First-principles data

[r²SCAN+D3(BJ)-ATM] ordered MoS1.5Se0.5 (Pmc21), two-dimensional structure, 2 layers: computed electronic band gap = 1.07 eV [expt.: MoS1.5Se0.5 (alloy, P63/mmc): optical gap 1.79 eV (1 layer, photoluminescence)]
[r²SCAN+rVV10] AsS2 (P21), gallium-for-sulfur substitution (Ga_S) (site 3 of 8), 1 in 16: unit-cell parameter a = 7.114 Å, unit-cell edge length b = 10.11 Å, length of lattice vector c = 8.085 Å, mean shortest interatomic distance from the doping site = 2.285 Å, ΔV/V (per-atom volumes) = 1.289 %
[DFT (r2SCAN)] Tl4Sc2InLuSe8 (C2/m): cell volume per atom = 27.0 Å^3/atom
[HISS] A15 PdV3, iron-for-palladium substitution (Fe_Pd), 1 in 8: DOS near E_F (about ±0.4 eV) = 0.689 states/eV per atom
[hybrid DFT (HSE06)] KVS2O8 (R-3) (remark: doubtful): computed widest DOS gap near the Fermi level E_F = 3.340 eV
[hybrid DFT (HSE06)] A15 AlNb3, gallium-for-aluminum substitution (Ga_Al), 12.5% Ga (remark: doubtful: the cells may differ in a second way, such as a distortion that only some of them made, so their differences needn't come from the stated change): DOS near E_F (about ±0.4 eV) = 0.924 states/eV per atom
[HISS] (100)-oriented Ga2AgPt2 surface (P4/mbm), 11.1 Å film: DOS near E_F (about ±0.2 eV) = 0.244 states/eV per atom
[r²SCAN+rVV10] Ni3RuY2Si4 (P-4m2), silver-for-nickel substitution (Ag_Ni) (4-fold site), 1 in 12: DOS near E_F (about ±0.4 eV) = 0.365 states/eV per atom
[TASK] (100)-oriented SnIrCa surface (P4/nmm), 6.6 Å film (remark: doubtful): DOS near E_F (about ±0.2 eV) = 0.444 states/eV per atom
[DFT (PBEsol)] (11-20)-oriented Pt3Rh surface (R-3m), 4.1 Å film: E_surf = 2.50 J/m²
[PET-MAD-S 1.6 (machine-learned potential)] Zn4Rh5Si (P4/mmm): cell volume per atom = 13.2 Å^3/atom
[SCAN+rVV10] Al2Ca3As4 (C2/c), tin-for-aluminum substitution (Sn_Al), 1 in 8: computed widest DOS gap near the Fermi level E_F = 0.915 eV, computed E_gap (HOMO-LUMO) = 0.000 eV
[WC] Pt2YBaP2 (P-3m1): DOS near E_F (about ±0.2 eV) = 0.282 states/eV per atom
[TPSS] Sn2Sb2Se5 (P-3m1): computed E_gap (HOMO-LUMO) = 0.148 eV
[hybrid DFT (HSE06)] BaGa2Ge2 (I4/mmm), (100) surface, 13.4 Å film: computed electronic band gap = 0.00 eV
[PBEsol+DMFT] (110)-oriented Ir2MnHf surface (Fm-3m), 4.4 Å film: largest long-lived d-shell local moment in the paramagnetic state = 4.042 Bohr magnetons, largest instantaneous d-shell moment m_inst = 4.135 Bohr magnetons
[DFT (PBEsol)] (11-20)-oriented InSc2S surface (R-3m), 3.5 Å film: electron work function = 3.46 eV
[hybrid DFT (HSE06)] Ag3Cu3P2S8 (P1), Zn substituting for Cu (site 2 of 3), 1 in 6: computed E_gap (HOMO-LUMO) = 0.927 eV, cell spin magnetic moment = 1 Bohr magnetons, largest local magnetic moment (spin contribution) = 0.231 Bohr magnetons
[DFT (PBEsol)] Hf2PdCu2 (P4/mbm), (100) surface, 10.2 Å film: E_surf = 2.04 J/m²
[DFT (r2SCAN)] ordered GaP0.25Sb0.75 (Cm): unit-cell parameter a = 7.312 Å, unit-cell edge length b = 4.227 Å, length of lattice vector c = 14.01 Å, density ρ = 5.258 g/cm³, nearest-neighbor distance averaged over all atoms = 2.539 Å, average distance between Ga and its 4 nearest neighbours = 2.589 Å
[SevenNet-0 (machine-learned potential)] (001)-oriented Ga6Ni5 surface (Immm), 17.8 Å film: E_surf = 0.82 J/m²
[PET-OMat-S (machine-learned potential)] NiAg2Al5 (R3m): cell volume per atom = 15.8 Å^3/atom
[DFT (PBEsol)] AuPdPt2Mg4 (R-3m), neutral vacant gold site (Va_Au), 32-atom cell: DOS near E_F (about ±0.4 eV) = 0.337 states/eV per atom
[WC] ordered In0.5Al0.5S (P-1): cell volume per atom = 23.2 Å^3/atom
[DFT (r2SCAN)] (001)-oriented AgMgF4 surface (P21/c), 10.8 Å film: DOS near E_F (about ±0.2 eV) = 0.661 states/eV per atom
[DFT (PBEsol)] SnCdEu (P63mc): unit-cell parameter a = 4.887 Å, length of lattice vector c = 7.587 Å
[DFT (r2SCAN)] Sn3Ge3Si (Cm), nitrogen-for-germanium substitution (N_Ge) (site 3 of 6), 8.33% N: unit-cell parameter a = 13.80 Å, unit-cell edge length b = 4.281 Å, length of lattice vector c = 12.68 Å, average distance from the impurity site to the 4 nearest atoms = 2.293 Å, ΔV/V (per-atom volumes) = -2.791 %
[hybrid DFT (HSE06)] Ga7PAs2Sb4 (Cm), S substituting for As (site 2 of 2), 1 in 6: computed E_gap (HOMO-LUMO) = 0.000 eV
[DFT (r2SCAN)] ordered Sn0.5Ge0.5Si2N4 (Pm), neutral vacant nitrogen site (Va_N) (site 7 of 8), 28-atom cell, from the pure elements: defect formation energy = 1.92 eV
[hybrid DFT (HSE06)] Ir4Mg2SrSi4 (I-42m): DOS near E_F (about ±0.4 eV) = 0.322 states/eV per atom
[DFT (r2SCAN)] Ni2MgCa2 (Immm): E_f = -0.09 eV atom⁻¹
[rVV10] Bi2SrO4 (C2/m), lutetium-for-strontium substitution (Lu_Sr), 1 in 4: substitution energy E_sub = -0.66 eV